Formation energy: calculated and measured

thorutite (ThTi2O6): calculated: r2SCAN -3.615 eV/atom; PBEsol -3.406 eV/atom; PBE -3.328 eV/atom | expt.: -3097 kJ/mol, or -3.566 eV/atom (formation enthalpy, 298 K, oxide melt drop solution calorimetry)
schmitterite (UTeO5) (Pbcm): calculated: HSE06+D3 -2.306 eV/atom; r²SCAN+rVV10 -2.381 eV/atom; r²SCAN+D4 -2.383 eV/atom | expt.: -1605 kJ/mol, or -2.377 eV/atom (formation enthalpy, 298.15 K, National Bureau of Standards evaluation of thermochemical measurements)
VF4 (P21/c): calculated: r2SCAN -3.107 eV/atom; r²SCAN+U+rVV10 -2.982 eV/atom; PBE+D3(BJ) -2.708 eV/atom | expt.: -335.4 kcal/mol, or -2.909 eV/atom (formation enthalpy, 298 K); -1340 kJ/mol, or -2.778 eV/atom (formation enthalpy); -1344 kJ/mol, or -2.786 eV/atom (formation enthalpy, 298 K)
CuSbSe2 (Pnma): calculated: HSE06+D3 -0.179 eV/atom | expt.: -98.49 kJ/mol, or -0.2552 eV/atom (formation enthalpy, powder, 298 K, EMF); -98.4 kJ/mol, or -0.255 eV per atom (formation enthalpy, at 298 K, by electromotive force measurements)
LuNi (Pnma): calculated: LDA -0.504 eV/atom; PBE0 -0.439 eV/atom; HSE06 -0.442 eV/atom | expt.: -95 kJ/mol, or -0.49 eV per atom (formation enthalpy, give or take 0.023, by high-temperature direct synthesis calorimetry); -94.59 kJ/mol, or -0.4902 eV/atom (formation enthalpy, powder, high-temperature direct synthesis calorimetry)
alpha-Ta5Si3: calculated: PBE -0.615 eV/atom; HSE06 -0.74 eV/atom; PBE0 -0.767 eV/atom | expt.: -76 kcal/mol, or -0.412 eV/atom (formation enthalpy, 298 K); -334.9 kJ/mol, or -0.4339 eV/atom (formation enthalpy); -334.7 kJ/mol, or -0.4336 eV/atom (formation enthalpy, tetragonal, 298 K)
Nb5Si3 (I4/mcm): calculated: r2SCAN -0.738 eV/atom; PBE0 -0.853 eV/atom; PBEsol -0.734 eV/atom | expt.: -116 kcal/mol, or -0.6288 eV/atom (formation enthalpy, 298 K); -485.3 kJ/mol, or -0.6287 eV/atom (formation enthalpy, 298 K)
CrBr3 (R-3): calculated: PBEsol -0.762 eV/atom; PBE0 -1.106 eV/atom; HSE06 -1.102 eV/atom | expt.: -433 kJ/mol, or -1.12 eV/atom (formation enthalpy, 298 K)